r2SCAN gives delta′-Ti2N in I41/amd (ε_[001] = +2.4%, uniaxial) a lattice constant a of 4.119 Å, a lattice constant c of 9.077 Å, a density of 4.734 g/cm³, a mean distance to the nearest neighbour of 2.068 Å, a shortest distance from N to its first shell of neighbours of 2.068 Å and a longest distance from N to its first shell of neighbours of 2.079 Å. Experiment gives unstrained Ti2N (P42/mnm) a density of 4.913 g/cm³ (X-ray density). Experiment gives unstrained Ti2N (δ', I41/amd) a = 4.144, c = 8.787 Å. r2SCAN predicts that Cd1 Mg3 O6 Sn1 in R3m has a lattice constant a of 3.450 Å, a lattice constant c of 42.58 Å, a density of 4.539 g/cm³ and a mean distance to the nearest neighbour of 1.976 Å. PBEsol gives MnGaAl3 in Imma (+1.5% biaxial strain in the (001) plane) a lattice constant a of 4.958 Å, a lattice constant b of 9.784 Å, a lattice constant c of 6.405 Å, a density of 4.396 g/cm³, a mean distance to the nearest neighbour of 2.450 Å and a shortest distance from Al to its first shell of neighbours of 2.438 Å. HSE06+D3 gives Br3 H1 Si1 in P63 (pressurized to 2 GPa) a lattice constant a of 6.865 Å, a lattice constant c of 6.352 Å, a density of 3.443 g/cm³ and a mean distance to the nearest neighbour of 1.896 Å. HSE06 gives TeO3 in R-3c a lattice constant a of 4.959 Å, a lattice constant c of 13.01 Å, a density of 6.317 g/cm³, a mean distance to the nearest neighbour of 1.905 Å, a shortest distance from O to its first shell of neighbours of 1.905 Å and a longest distance from O to its first shell of neighbours of 1.905 Å. In the lab, it shows a = 4.901, c = 13.03 Å (powder X-ray diffraction) and a density of 5.07 g/cm³. r2SCAN+rVV10 predicts that NbSnS2Se2 in R3m (at 3 GPa) has a lattice constant a of 3.495 Å, a lattice constant c of 35.78 Å, a density of 5.708 g/cm³ and a mean distance to the nearest neighbour of 2.568 Å. r2SCAN predicts that Cu2 Sn1 Zr1 in P63/mmc has a lattice constant a of 4.297 Å, a lattice constant c of 8.438 Å, a density of 8.298 g/cm³ and a mean distance to the nearest neighbour of 2.591 Å. PBEsol gives Ba1 O3 V1 in Pm-3m (ε_[111] = -3%, uniaxial) a lattice constant a of 3.877 Å, a density of 6.736 g/cm³, a mean distance to the nearest neighbour of 2.093 Å, a shortest distance from Ba to its first shell of neighbours of 2.708 Å, a longest distance from Ba to its first shell of neighbours of 2.775 Å and a mean transverse strain of 0.678 %. Measurements on unstrained Ba1 O3 V1 (Pm-3m) find a = 3.943 Å (295 K, Rietveld analysis of diffraction data).